## ZnSc2Se4 in Fd-3m
evGW0 results
calculated band-gap energy: 1.7 eV
experimental value: band gap 1.35 eV (powder, diffuse reflectance)

## ordered Ba0.5Sr1.5MnTiO6 in Pmmm
r²SCAN results
calculated band-gap energy: 1.3 eV

## Cd2Cu6Na4As4S13 in I-42m
HSE06 results
calculated band-gap energy: 2.3 eV

## SnPb3O5 in Pmc21
G0W0 with spin-orbit coupling results
calculated band-gap energy: 3.4 eV

## Sr2ScNbO6 in P21/c
HSE06 results
calculated band-gap energy: 4.6 eV

## MnSb2 in I4/mcm
r²SCAN results
calculated band-gap energy: 0.0 eV

## Al3La4BaSi7 in P-6m2
PBEsol results
calculated band-gap energy: 0.0 eV

## Ru7Ba8O24 in P3m1
HSE06 results
calculated band-gap energy: 0.6 eV